formula  symmetry  system  method  remark  result  lab value
calcium zinc phosphide CaZn2P2  P-3m1  -3% strain along the [0001] axis, no transverse cell relaxation  RPBE+D3  -  mean electron effective mass 0.33 electron masses  -
cubic AgCs2SbCl6  -  -  DFT-r2SCAN  -  hole mass (harmonic mean over directions) 0.406 m_e  -
rutile SnO2  P42/mnm  +1.5% biaxial strain parallel to (001)  PBE+D3(BJ)  -  energy relative to the unstrained cell 4.444 meV/atom; mean in-plane stress, positive in tension 3.949 GPa  -
t-ZrO2  -  pressure: 7.5 GPa  DFT (LDA)  -  calculated smallest direct gap 4.022 eV  ZrO2 (tetragonal, P42/nmc): smallest direct gap 5.87 eV (film, nanostructure, 5 nm layers in Al2O3 nanolaminate, Al2O3 absorption subtracted, optical transmission and reflection)
MgGeAs2  P3m1  -  AM05  -  density of states within about 0.2 eV of the Fermi level 0.229 states/eV per atom; mean Fermi velocity 2.479 10⁵ m/s  -
CaCu5-type Cu5La  -  -  LDA+SOC  doubtful: it includes the strain energy of another functional's geometry  formation energy -0.1 eV per atom  formation enthalpy -75.7 kJ/mol (298 K)
MoTiSiC  P63mc  -  DFT (LDA)  doubtful: it includes the strain energy of another functional's geometry  formation energy -0.7 eV per atom  -
SiO2  I41/amd  -  LDA (VWN)  doubtful: it includes the strain energy of another functional's geometry  energy relative to the rutile structure 80.77 meV/atom  -
ZnSiN2  P3m1  -  DFT-PBEsol  -  hole mass (harmonic mean over directions) 0.619 m_e; shear modulus (Hill average) 94.31 GPa; Young's modulus (Hill average) 241.6 GPa; elastic constant C11 319.3 GPa; elastic constant C12 125.3 GPa  -
lead titanium sulfide PbTiS3  P4mm  -  MACE-MPA-0 (machine-learned potential)  -  formation energy -0.9 eV per atom  -
AuCs2SbCl6  Fm-3m  -  optB88-vdW  -  calculated smallest direct gap 1.443 eV  -
ordered YCd0.5Hg0.5  P4/mmm  -  PET-OMAD-S (machine-learned potential)  -  shear modulus (Hill average) 25.86 GPa; Young's modulus (Hill average) 68.26 GPa; highest zone-centre vibration of the computed cell 163.4 cm⁻¹; energy of mixing from YCd and YHg in the Pm-3m structure 0.922 meV/atom; Poisson's ratio (Hill average) 0.320; longitudinal speed of sound in a polycrystal 3.447 km/s  -
calcium tin antimonide CaSn2Sb2  P-3m1  -  DFT-r2SCAN  -  resistivity times mean free path, ρλ (along c) 52.77 10⁻¹⁶ Ω m²  -
epsilon-TiH2  -  -  DFT-PBEsol  -  volume 7 Å³ per atom  volume 7.25 Å³/atom (diffraction)
GaAlN2  I-42d  -  DFT-PBEsol  -  bulk modulus 195 GPa  -
rock-salt ScSb  Fm-3m  -  DFT-PBE  -  volume 26 Å³ per atom  volume 25.14 Å³/atom (diffraction)